Simulation summary

Q: What does GGA-PBEsol give for Li3Al (I4/mmm)?
A: The mean density of states in a window of roughly ±0.2 eV centred on E_F is 0.388 states/eV per atom and the mean Fermi velocity ⟨v_F⟩ is 6.968 10⁵ m/s.

Task: estimate the GGA-PBE result for bcc W.
Answer: mean density of states in a window of roughly ±0.2 eV centred on E_F 0.459 states/eV per atom, mean Fermi velocity ⟨v_F⟩ 8.018 10⁵ m/s, Drude plasma energy ħω_p averaged over directions 7.448 eV and orientationally averaged ρλ figure of merit 8.515 10⁻¹⁶ Ω m²
In the lab, it shows a plasma energy of 6.2 eV (295 K, Drude fit). In the lab, W (Im-3m) shows a product of resistivity and mean free path of 10.1 10⁻¹⁶ Ω m² (film, by Fuchs' model, Fuchs-Sondheimer fit of resistivity against thickness).

Task: estimate the LDA result for C15 CaAl2.
Answer: mean density of states in a window of roughly ±0.2 eV centred on E_F 0.483 states/eV per atom

Q: What does rev-vdW-DF2 give for monoclinic N5 Nb1 Ti2 Zr2 (C2/m, No. 12)?
A: The mean density of states in a window of roughly ±0.2 eV centred on E_F is 0.397 states/eV per atom.

Q: What does r²SCAN give for ThPb (Pm-3m)?
A: The mean density of states in a window of roughly ±0.2 eV centred on E_F is 1.672 states/eV per atom and the energy relative to the I41/amd phase is 83.67 meV atom⁻¹.

Q: What does r²SCAN give for monoclinic Ge1 Ir1 Pt3 Si3 (Pm, No. 6)?
A: The mean density of states in a window of roughly ±0.2 eV centred on E_F is 0.240 states/eV per atom.

Task: estimate the vdW-DF-C09 result for Si4GeSn3 (Cmm2) (+1.6% biaxial strain in the (001) plane, other dimensions held).
Answer: mean density of states in a window of roughly ±0.2 eV centred on E_F 0.028 states/eV per atom

Task: estimate the GGA-PBE result for L10 PtPd (P4/mmm, No. 123) (-1% biaxial strain in the (001) plane).
Answer: mean density of states in a window of roughly ±0.2 eV centred on E_F 1.791 states/eV per atom

Q: What does LDA give for rhombohedral Sb1 Sc1 Se1 Te2 (R3m, No. 160) (on the lattice of SbGaSeTe2) (remark: doubtful)?
A: The mean density of states in a window of roughly ±0.2 eV centred on E_F is 0.030 states/eV per atom.

Q: What does r²SCAN give for hexagonal Re1 S4 Ti1 (P-6m2, No. 187)?
A: The mean density of states in a window of roughly ±0.2 eV centred on E_F is 0.477 states/eV per atom, the spin polarisation of the electronic states near the Fermi level is 63.68 % and the highest spin magnetic moment among all atomic sites is 0.547 μ_B.

Q: What does GGA-PBE give for hexagonal Ba1 Lu2 Zr1 (P-6m2, No. 187)?
A: The mean density of states in a window of roughly ±0.2 eV centred on E_F is 1.183 states/eV per atom and the mean Fermi velocity ⟨v_F⟩ is 2.580 10⁵ m/s.

Task: estimate the GGA-PBEsol result for rhombohedral As2 Mg1 Pt1 (R3m, No. 160).
Answer: mean density of states in a window of roughly ±0.2 eV centred on E_F 0.588 states/eV per atom and mean Fermi velocity ⟨v_F⟩ 4.616 10⁵ m/s

Task: estimate the AM05 result for fcc Ir.
Answer: mean density of states in a window of roughly ±0.2 eV centred on E_F 0.894 states/eV per atom, mean Fermi velocity ⟨v_F⟩ 8.007 10⁵ m/s, Drude plasma energy ħω_p averaged over directions 10.75 eV and orientationally averaged ρλ figure of merit 3.659 10⁻¹⁶ Ω m²
Experiment gives Ir (Fm-3m) a product of resistivity and mean free path of 3.8 10⁻¹⁶ Ω m² (film, 295 K, by Fuchs' model, Fuchs-Sondheimer fit of resistivity against thickness).

Task: estimate the r²SCAN result for tetragonal B2 C1 Lu1 Ni2 (I4/mmm, No. 139) (+0.5% biaxial strain in the (110) plane).
Answer: mean density of states in a window of roughly ±0.2 eV centred on E_F 0.477 states/eV per atom, strain energy per atom 0.590 meV atom⁻¹ and direction-averaged in-plane stress σ_ip (positive for tension) 2.094 GPa

Q: What does AM05 give for orthorhombic As2 Nb3 P2 Ta1 (Pmm2, No. 25) (+1.2% uniaxial strain along [001])?
A: The mean density of states in a window of roughly ±0.2 eV centred on E_F is 0.173 states/eV per atom, the strain energy per atom is 1.372 meV atom⁻¹ and the uniaxial stress (tension positive) is 2.253 GPa.

Task: estimate the GGA-PBE result for monoclinic Al2 Ni1 (C2/m, No. 12) (-1.5% biaxial strain in the (001) plane).
Answer: mean density of states in a window of roughly ±0.2 eV centred on E_F 0.335 states/eV per atom